Calculated properties

GaB2As3 in P63mc by r2SCAN (remark: doubtful: the gap is so narrow that the bands may be crossed or inverted) → theoretical bandgap energy 0.1 eV
W5Ta4Co in P4/mmm, at the lattice parameters of Nb5Ta4Co by SOGGA11 → density of states within about 0.2 eV of the Fermi energy 0.738 states/eV per atom, near-E_F spin polarization -5.13 %, maximum spin magnetic moment on a single atom 1.202 μ_B
Nb3B4 in Immm, +1% (100) biaxial strain by r2SCAN → volume per atom 11 Å^3/atom [experiment: unstrained Nb3B4 (Immm): volume = 10.97 Å³/atom (diffraction)]
Zr6IrBiSb in P-62c by PBEsol → density of states within about 0.4 eV of the Fermi energy 0.812 states/eV per atom, total energy with respect to the P-6-ordered phase 3.604 meV atom⁻¹